DFT results

tetragonal zirconia; PBEsol (remark: doubtful); VRH shear modulus G 76.81 GPa; VRH-averaged elastic modulus E 203.1 GPa; isotropic Poisson ratio (VRH) 0.322; polycrystalline P-wave velocity 6.904 km/s; speed of sound (shear waves, polycrystal) 3.535 km/s; vs lab value: Young's modulus 207 GPa (tetragonal, ceramic), Poisson's ratio 0.31 (298 K, partially stabilised with 3 mol% Y2O3); ZrO2 (baddeleyite, P21/c): shear modulus 97 GPa; ZrO2 (phase not stated): longitudinal speed of sound 7020 m/s (ceramic, sample density 5.70 g/cm3), transverse speed of sound 3660 m/s (ceramic, sample density 5.70 g/cm3)
PdPt3Ge2Si2 [Pm]; MACE-MPA-0 (machine-learned potential); VRH shear modulus G 51.91 GPa; VRH-averaged elastic modulus E 140.0 GPa; isotropic Poisson ratio (VRH) 0.348; polycrystalline P-wave velocity 4.373 km/s; speed of sound (shear waves, polycrystal) 2.109 km/s; θ$_D$ from the mean sound velocity 280.8 K
InGa$_2$PAs$_2$ [P3m1, #156]; PET-OMAD-S (machine-learned potential); VRH shear modulus G 31.37 GPa; VRH-averaged elastic modulus E 80.66 GPa; elastic stiffness constant C$_{11}$ 108.2 GPa; elastic stiffness constant C$_{12}$ 40.47 GPa; elastic stiffness constant C$_{13}$ 35.06 GPa; elastic stiffness constant C$_{33}$ 126.8 GPa
tausonite (strontium titanate); rigid-ion Morse (force field); VRH shear modulus G 96.32 GPa; VRH-averaged elastic modulus E 242.8 GPa; elastic stiffness constant C$_{11}$ 255.1 GPa; elastic stiffness constant C$_{12}$ 125.9 GPa; elastic stiffness constant C$_{44}$ 125.9 GPa; isotropic Poisson ratio (VRH) 0.261; vs lab value: shear modulus 116.78 GPa (perovskite, 298 K, Hill average of single-crystal elastic constants, ultrasonic pulse), Young's modulus 267 GPa, C11 318.1 GPa (cubic, single crystal), C12 102 GPa (cubic, single crystal, 298 K), C44 123.6 GPa (cubic, single crystal), Poisson's ratio 0.236
ordered Sr$_{0.5}$Ba$_{0.5}$ZrO$_3$ [Pmm2, #25]; MACE-MPA-0 (machine-learned potential); VRH shear modulus G 73.69 GPa; VRH-averaged elastic modulus E 188.6 GPa
Cd$_3$Ag$_5$ [Pm, #6]; SevenNet-0 (machine-learned potential); VRH shear modulus G 14.35 GPa; VRH-averaged elastic modulus E 40.53 GPa
cubic perovskite strontium zirconate; SevenNet-l3i5 (machine-learned potential); VRH shear modulus G 85.94 GPa; VRH-averaged elastic modulus E 217.4 GPa; elastic stiffness constant C$_{11}$ 316.8 GPa; elastic stiffness constant C$_{12}$ 72.81 GPa; elastic stiffness constant C$_{44}$ 67.78 GPa; isotropic Poisson ratio (VRH) 0.265; vs lab value: SrZrO3 (Pnma): Poisson's ratio 0.25; SrZrO3 (perovskite, Pnma): Young's modulus 170 GPa
Ba2TiMoO6 [P4/mmm]; PET-MAD-S 1.6 (machine-learned potential); VRH shear modulus G 104.1 GPa; VRH-averaged elastic modulus E 259.2 GPa; elastic stiffness constant C$_{11}$ 311.5 GPa; elastic stiffness constant C$_{12}$ 103.1 GPa; elastic stiffness constant C$_{13}$ 101.4 GPa; elastic stiffness constant C$_{33}$ 289.8 GPa
ordered Cd$_{0.5}$Zn$_{0.5}$Te [R3m, #160]; PET-MAD-S 1.6 (machine-learned potential); VRH shear modulus G 18.48 GPa; VRH-averaged elastic modulus E 48.31 GPa; elastic stiffness constant C$_{11}$ 68.41 GPa; elastic stiffness constant C$_{12}$ 27.58 GPa; elastic stiffness constant C$_{13}$ 26.00 GPa; elastic stiffness constant C$_{33}$ 79.69 GPa
half-Heusler ScNiBi [F-43m]; PBEsol; VRH shear modulus G 59.90 GPa; VRH-averaged elastic modulus E 150.0 GPa; elastic stiffness constant C$_{11}$ 188.2 GPa; elastic stiffness constant C$_{12}$ 57.21 GPa; elastic stiffness constant C$_{44}$ 56.42 GPa
In$_2$GaSb$_2$As [Cm, #8]; PET-MAD-S 1.6 (machine-learned potential); VRH shear modulus G 25.60 GPa; VRH-averaged elastic modulus E 65.24 GPa; isotropic Poisson ratio (VRH) 0.274; empirically estimated Vickers hardness 3.866 GPa; polycrystalline P-wave velocity 3.837 km/s; speed of sound (shear waves, polycrystal) 2.140 km/s
ordered Nb$_{0.4}$Ta$_{0.6}$ [I4/mmm, #139]; PET-MAD-S 1.6 (machine-learned potential); VRH shear modulus G 25.19 GPa; VRH-averaged elastic modulus E 70.72 GPa; elastic stiffness constant C$_{11}$ 151.6 GPa; elastic stiffness constant C$_{12}$ 107.9 GPa; elastic stiffness constant C$_{13}$ 108.4 GPa; elastic stiffness constant C$_{33}$ 148.1 GPa
ErYGaCd [F$\bar{4}$3m, #216]; PET-OMat-S (machine-learned potential); VRH shear modulus G 29.12 GPa; VRH-averaged elastic modulus E 75.38 GPa; elastic stiffness constant C$_{11}$ 79.54 GPa; elastic stiffness constant C$_{12}$ 51.87 GPa; elastic stiffness constant C$_{44}$ 47.68 GPa; isotropic Poisson ratio (VRH) 0.294
ZrS$_2$ (zirconium disulfide) [Fm$\bar{3}$m, #225]; PET-OMat-S (machine-learned potential); VRH shear modulus G 26.74 GPa; VRH-averaged elastic modulus E 73.93 GPa; elastic stiffness constant C$_{11}$ 233.2 GPa; elastic stiffness constant C$_{12}$ 40.32 GPa; elastic stiffness constant C$_{44}$ 6.81 GPa
CuAu-ordered In$_{0.5}$Ga$_{0.5}$Sb; PBE (remark: doubtful); VRH shear modulus G 21.44 GPa; VRH-averaged elastic modulus E 54.63 GPa; elastic stiffness constant C$_{11}$ 69.46 GPa; elastic stiffness constant C$_{12}$ 21.25 GPa; elastic stiffness constant C$_{13}$ 29.48 GPa; elastic stiffness constant C$_{33}$ 62.79 GPa
antifluorite magnesium silicide; r²SCAN+SOC; VRH shear modulus G 51.65 GPa; VRH-averaged elastic modulus E 119.9 GPa; elastic stiffness constant C$_{11}$ 129.3 GPa; elastic stiffness constant C$_{12}$ 23.83 GPa; elastic stiffness constant C$_{44}$ 50.94 GPa; vs lab value: shear modulus 47.6 GPa (single crystal, isotropic average of measured single-crystal elastic constants), Young's modulus 120 GPa (antifluorite), C11 121 GPa (single crystal, 298 K, adiabatic), C12 22 GPa (300 K), C44 46.4 GPa (single crystal, 298 K, adiabatic)
NbCo$_2$NiSi$_2$ [Pmn2$_1$, #31]; SevenNet-l3i5 (machine-learned potential); VRH shear modulus G 69.36 GPa; VRH-averaged elastic modulus E 187.4 GPa
2H-tin disulfide [P$\bar{3}$m1, #164]; PBE+D3(BJ); VRH shear modulus G 23.54 GPa; VRH-averaged elastic modulus E 58.13 GPa; elastic stiffness constant C$_{11}$ 127.6 GPa; elastic stiffness constant C$_{12}$ 33.10 GPa; elastic stiffness constant C$_{13}$ 14.13 GPa
ordered In$_{1.5}$Al$_{0.5}$O$_3$ [R3, #146]; PBE; VRH shear modulus G 72.31 GPa; VRH-averaged elastic modulus E 189.0 GPa; elastic stiffness constant C$_{11}$ 295.8 GPa; elastic stiffness constant C$_{12}$ 140.4 GPa; elastic stiffness constant C$_{13}$ 97.93 GPa
ordered CsCd$_{0.5}$Hg$_{0.5}$Cl$_3$ [Fm$\bar{3}$m, #225]; PET-MAD-S 1.6 (machine-learned potential); VRH shear modulus G 12.11 GPa; VRH-averaged elastic modulus E 32.39 GPa; elastic stiffness constant C$_{11}$ 46.76 GPa; elastic stiffness constant C$_{12}$ 26.24 GPa; elastic stiffness constant C$_{44}$ 13.53 GPa
Mg$_6$LuHf [P$\bar{6}$m2, #187]; PET-OMAD-S (machine-learned potential); VRH shear modulus G 28.22 GPa; VRH-averaged elastic modulus E 70.71 GPa; elastic stiffness constant C$_{11}$ 89.07 GPa; elastic stiffness constant C$_{12}$ 37.74 GPa; elastic stiffness constant C$_{13}$ 18.03 GPa; elastic stiffness constant C$_{33}$ 103.5 GPa
NiZn$_3$ [Pm$\bar{3}$m, #221], on the lattice of NiPt3; PET-OMat-S (machine-learned potential); VRH shear modulus G 22.86 GPa; VRH-averaged elastic modulus E 61.85 GPa; elastic stiffness constant C$_{11}$ 82.26 GPa; elastic stiffness constant C$_{12}$ 63.72 GPa; elastic stiffness constant C$_{44}$ 41.15 GPa; isotropic Poisson ratio (VRH) 0.352
Ba2SrSO6 [Fm-3m]; PET-MAD-S 1.6 (machine-learned potential); VRH shear modulus G 69.96 GPa; VRH-averaged elastic modulus E 176.8 GPa; isotropic Poisson ratio (VRH) 0.264; polycrystalline P-wave velocity 6.037 km/s; speed of sound (shear waves, polycrystal) 3.421 km/s; θ$_D$ from the mean sound velocity 474.2 K
CSi2 [I-4m2]; MACE-MPA-0 (machine-learned potential); VRH shear modulus G 72.09 GPa; VRH-averaged elastic modulus E 185.1 GPa; elastic stiffness constant C$_{11}$ 243.7 GPa; elastic stiffness constant C$_{12}$ 60.80 GPa; elastic stiffness constant C$_{13}$ 111.9 GPa; elastic stiffness constant C$_{33}$ 233.4 GPa
Cu$_2$HgPbTe$_4$ [I$\bar{4}$2m, #121]; PET-MAD-S 1.6 (machine-learned potential); VRH shear modulus G 11.24 GPa; VRH-averaged elastic modulus E 31.05 GPa; elastic stiffness constant C$_{11}$ 52.52 GPa; elastic stiffness constant C$_{12}$ 38.08 GPa; elastic stiffness constant C$_{13}$ 39.49 GPa; elastic stiffness constant C$_{33}$ 54.45 GPa
Cd4SSeTe2 [Pm]; Stillinger-Weber (force field); VRH shear modulus G 25.29 GPa; VRH-averaged elastic modulus E 64.58 GPa; isotropic Poisson ratio (VRH) 0.277; polycrystalline P-wave velocity 3.806 km/s; speed of sound (shear waves, polycrystal) 2.114 km/s; θ$_D$ from the mean sound velocity 225.8 K
CoAl$_2$ [P$\bar{3}$m1, #164]; EAM (force field) (remark: doubtful: it relaxed to a cell whose proportions differ from the given one's by over 8%); VRH shear modulus G 43.67 GPa; VRH-averaged elastic modulus E 113.3 GPa; elastic stiffness constant C$_{11}$ 156.2 GPa; elastic stiffness constant C$_{12}$ 65.01 GPa; elastic stiffness constant C$_{13}$ 57.61 GPa; elastic stiffness constant C$_{33}$ 168.6 GPa
RuAl$_2$ [I4/mmm, #139]; PBEsol; VRH shear modulus G 127.1 GPa; VRH-averaged elastic modulus E 308.3 GPa; elastic stiffness constant C$_{11}$ 306.4 GPa; elastic stiffness constant C$_{12}$ 120.3 GPa; elastic stiffness constant C$_{13}$ 117.9 GPa; elastic stiffness constant C$_{33}$ 284.9 GPa
CdZn$_5$S$_3$Se$_3$ [P3m1, #156]; Stillinger-Weber (force field); VRH shear modulus G 34.63 GPa; VRH-averaged elastic modulus E 89.91 GPa; elastic stiffness constant C$_{11}$ 118.2 GPa; elastic stiffness constant C$_{12}$ 50.10 GPa; elastic stiffness constant C$_{13}$ 49.27 GPa; elastic stiffness constant C$_{33}$ 135.2 GPa
CaHfTa2O8 [P2]; MACE-MPA-0 (machine-learned potential); VRH shear modulus G 55.23 GPa; VRH-averaged elastic modulus E 147.0 GPa; isotropic Poisson ratio (VRH) 0.331; polycrystalline P-wave velocity 5.324 km/s; speed of sound (shear waves, polycrystal) 2.679 km/s; θ$_D$ from the mean sound velocity 382.9 K
Cd2InGa3O8 [R-3m]; PBEsol; VRH shear modulus G 53.99 GPa; VRH-averaged elastic modulus E 145.6 GPa; elastic stiffness constant C$_{11}$ 235.8 GPa; elastic stiffness constant C$_{12}$ 114.0 GPa; elastic stiffness constant C$_{13}$ 112.8 GPa
KSnP [P63mc]; PET-OMAD-S+D3(BJ) (machine-learned potential); VRH shear modulus G 18.57 GPa; VRH-averaged elastic modulus E 47.19 GPa; elastic stiffness constant C$_{11}$ 61.25 GPa; elastic stiffness constant C$_{12}$ 25.00 GPa; elastic stiffness constant C$_{13}$ 23.61 GPa; elastic stiffness constant C$_{33}$ 45.14 GPa